First-principles data

rhombohedral Br2 H2 Se2 Ti1 Zr1 [#160] was studied in PET-OMat-S+D3(BJ) (machine-learned potential), where its volume equals 17.5 Å³ per atom.
triclinic F1 Lu1 O3 Se1 [#2] (-1.5% biaxial strain in the (001) plane) was studied in PET-OMat-S (machine-learned potential), where its volume equals 15.5 Å³ per atom.
rhombohedral As1 Ga3 In1 Sb3 [#160] (-1% uniaxial strain along [11-20]) was studied in PBEsol, where its volume equals 28.3 Å³ per atom.
Within SevenNet-l3i5 (machine-learned potential), orthorhombic Ba1 O3 Zn2 [#71] is found to have a volume of 13.9 Å³ per atom.
Within LDA, GaCl3 [P-1] (at 8 GPa) is found to have a volume of 18.7 Å³ per atom. When GaCl3 (C2/m) at ambient pressure is measured, the volume is 29.31 Å³/atom (diffraction).
AgBC4N4 [P-43m] was studied in r²SCAN, where its volume equals 18.9 Å³ per atom.
gurimite (Ba3V2O8) (+0.5% uniaxial strain along [1-100]) was studied in r²SCAN, where its volume equals 15.9 Å³ per atom. As measured, unstrained Ba3V2O8 (R-3m) has a volume of 15.70 Å³/atom (diffraction).
rhombohedral ordered SnS0.2Te0.8 [#166] (+2% biaxial strain in the (10-10) plane) was studied in r²SCAN, where its volume equals 31.3 Å³ per atom.
cubic Pu1 Rh3 [#221] (+1% biaxial strain in the (110) plane) was studied in MS-B86bl, where its volume equals 15.5 Å³ per atom. Measurements on unstrained Pu1 Rh3 (Pm-3m) find a volume of 16.11 Å³/atom (diffraction).
orthorhombic Ca1 Co1 In2 [#63] was studied in SevenNet-l3i5 (machine-learned potential), where its volume equals 21.8 Å³ per atom.
Within r²SCAN, monoclinic ordered GeTe0.2Se0.8 [#12] (at 3 GPa) is found to have a volume of 22.0 Å³ per atom.
Within EAM (force field), L10 FeNi [#123] (at 2 GPa) is found to have a volume of 10.3 Å³ per atom. Experimentally, FeNi (P4/mmm) at ambient pressure has a volume of 11.49 Å³/atom (diffraction).